- Pb2Be2S3Se [No. 160]: PBEsol harmonic mean of the directional hole effective masses 0.376 m0
- KNa2AsO4 [No. 121]: HSE06 (remark: doubtful) harmonic mean of the directional hole effective masses 4.670 m0
- hexagonal cadmium telluride, +3.6% shear strain between [11-20] and [1-100]: r2SCAN harmonic mean of the directional hole effective masses 0.249 m0, E_strain 1.869 meV atom⁻¹, shear stress 0.473 GPa; vs experiment: unstrained CdTe (F-43m): hole mass = 0.72 mₑ (of the heavy hole)
- C22H10Cl4N2 [No. 2], at 1.5 GPa: r2SCAN+D3(BJ) (remark: doubtful) harmonic mean of the directional hole effective masses 1.806 m0